First-principles data

Measurements on unstrained UCu2P2 (P-3m1) find an ordered moment of 2 μB (for U). With HSE06 hybrid DFT, we obtain for UCu<sub>2</sub>P<sub>2</sub> (P-3m1, trigonal) (+2.25% biaxial strain in the (10-10) plane) a near-Fermi-level density of states (DOS, window half-width ≈ 0.2 eV) of 0.021 states/eV per atom, an electron spin polarization in an energy window around E<sub>F</sub> of 99.18 % and a maximum atom-resolved spin moment of 1.864 Bohr magnetons.
Calculations on HfCrN (P4/nmm) with GGA-PBEsol yield a near-Fermi-level density of states (DOS, window half-width ≈ 0.2 eV) of 0.529 states/eV per atom.
With GGA-PBEsol, we obtain for BaRu2AsP (I4mm) a near-Fermi-level density of states (DOS, window half-width ≈ 0.2 eV) of 0.341 states/eV per atom, a Voigt–Reuss–Hill shear modulus of 50.48 GPa, a Young's modulus (Voigt–Reuss–Hill average) of 128.1 GPa, a C<sub>11</sub> of 199.5 GPa, a C<sub>12</sub> of 84.72 GPa and a C<sub>13</sub> of 58.80 GPa.
With r2SCAN meta-GGA, we obtain for Ti<sub>2</sub>CuAl (Pmmm, orthorhombic) (at 4 GPa) a near-Fermi-level density of states (DOS, window half-width ≈ 0.2 eV) of 0.756 states/eV per atom.
Calculations on BaYb<sub>2</sub>NiO<sub>5</sub> (Immm, orthorhombic) (+0.75% uniaxial strain along [001]) with PBEsol+SOC (remark: 4f moments left out) yield a near-Fermi-level density of states (DOS, window half-width ≈ 0.2 eV) of 0.334 states/eV per atom, a maximum atom-resolved spin moment of 1.120 Bohr magnetons and a magnitude of the largest atomic orbital magnetic moment of 0.107 Bohr magnetons.
Calculations on Sr<sub>3</sub>PtAl<sub>2</sub>InGe<sub>2</sub> (Amm2, orthorhombic) (on the lattice of Sr3PtAl2InSn2) with rMS-RPBEl yield a near-Fermi-level density of states (DOS, window half-width ≈ 0.2 eV) of 0.425 states/eV per atom.
With vdW-DF, we obtain for Nb<sub>2</sub>CoZn (P4/mmm, tetragonal) a near-Fermi-level density of states (DOS, window half-width ≈ 0.2 eV) of 0.828 states/eV per atom and an average band velocity magnitude at E<sub>F</sub> of 2.983 10⁵ m/s.
With r2SCAN meta-GGA, we obtain for BaPt<sub>2</sub>Ge (P6<sub>3</sub>/mmc, hexagonal) a near-Fermi-level density of states (DOS, window half-width ≈ 0.2 eV) of 0.448 states/eV per atom.
Calculations on Ta<sub>3</sub>B<sub>2</sub> (P4/mbm, tetragonal) (+1.5% uniaxial strain along [100]) with r²SCAN-L yield a near-Fermi-level density of states (DOS, window half-width ≈ 0.2 eV) of 0.261 states/eV per atom.
With DFT-LDA, we obtain for Rh<sub>2</sub>Pd<sub>3</sub> (R-3m, rhombohedral) (at 6 GPa) a near-Fermi-level density of states (DOS, window half-width ≈ 0.2 eV) of 1.689 states/eV per atom.
With WC, we obtain for Mg<sub>2</sub>Y<sub>3</sub>Al (P-3m1, trigonal) (on the lattice of Mg2Y3In) a near-Fermi-level density of states (DOS, window half-width ≈ 0.2 eV) of 0.979 states/eV per atom.
Calculations on V<sub>2</sub>GaB (P6<sub>3</sub>/mmc, hexagonal) (on the lattice of V2GaC) with DFT-LDA yield a near-Fermi-level density of states (DOS, window half-width ≈ 0.2 eV) of 0.332 states/eV per atom.
Calculations on Ta<sub>2</sub>Ag<sub>3</sub> (I4/mmm, tetragonal) with DFT-LDA yield a near-Fermi-level density of states (DOS, window half-width ≈ 0.2 eV) of 0.801 states/eV per atom.
Calculations on PbTe<sub>3</sub> (P4/nmm, tetragonal) with r2SCAN meta-GGA yield a near-Fermi-level density of states (DOS, window half-width ≈ 0.2 eV) of 0.472 states/eV per atom.
With SOGGA, we obtain for Y<sub>2</sub>Mn<sub>2</sub>Ga<sub>2</sub>B (C2/m, monoclinic) (+1% biaxial strain in the (100) plane) a near-Fermi-level density of states (DOS, window half-width ≈ 0.2 eV) of 0.653 states/eV per atom.
With TM, we obtain for CaAuZn<sub>2</sub>Ge (I4mm, tetragonal) a near-Fermi-level density of states (DOS, window half-width ≈ 0.2 eV) of 0.345 states/eV per atom.
With r2SCAN meta-GGA, we obtain for NiAg<sub>8</sub> (I4/mmm, tetragonal) (+6.75% shear strain between [001] and [100]) a near-Fermi-level density of states (DOS, window half-width ≈ 0.2 eV) of 0.318 states/eV per atom, an E<sub>strained</sub> − E<sub>unstrained</sub> of 12.69 meV per atom and a shearing stress (τ) of 3.545 GPa.
With r²SCAN+SOC, we obtain for AgCu2In4 (R-3m) a near-Fermi-level density of states (DOS, window half-width ≈ 0.2 eV) of 0.345 states/eV per atom.
With HSE06 hybrid DFT, we obtain for Rh<sub>2</sub>CoAl<sub>3</sub> (P4/mmm, tetragonal) a near-Fermi-level density of states (DOS, window half-width ≈ 0.2 eV) of 0.187 states/eV per atom, an electron spin polarization in an energy window around E<sub>F</sub> of 39.14 % and a maximum atom-resolved spin moment of 1.161 Bohr magnetons.
With SOGGA, we obtain for Ca<sub>2</sub>Ni<sub>3</sub>CuSnSi (P3m1, trigonal) a near-Fermi-level density of states (DOS, window half-width ≈ 0.2 eV) of 0.538 states/eV per atom.
With GGA-PBEsol, we obtain for ordered ScMn<sub>2</sub>Si<sub>0.5</sub>Ge<sub>0.5</sub>C (Amm2, orthorhombic) a near-Fermi-level density of states (DOS, window half-width ≈ 0.2 eV) of 0.637 states/eV per atom, an electron spin polarization in an energy window around E<sub>F</sub> of 0.36 % and a maximum atom-resolved spin moment of 1.068 Bohr magnetons.
Calculations on NbAlMo<sub>6</sub> (P4/mmm, tetragonal) with r2SCAN meta-GGA yield a near-Fermi-level density of states (DOS, window half-width ≈ 0.2 eV) of 0.824 states/eV per atom.
Calculations on La<sub>2</sub>InO<sub>2</sub> (I4/mmm, tetragonal) (+1.6% biaxial strain in the (001) plane) with GGA-PBEsol (remark: doubtful: the average over energy may be far from the value at the Fermi level itself, and can even change the other way) yield a near-Fermi-level density of states (DOS, window half-width ≈ 0.2 eV) of 0.955 states/eV per atom.
Calculations on Hf<sub>2</sub>Ge (I4/mcm, tetragonal) (+1.6% biaxial strain in the (110) plane, other dimensions held) with HSE06 hybrid DFT (remark: doubtful) yield a near-Fermi-level density of states (DOS, window half-width ≈ 0.2 eV) of 0.358 states/eV per atom.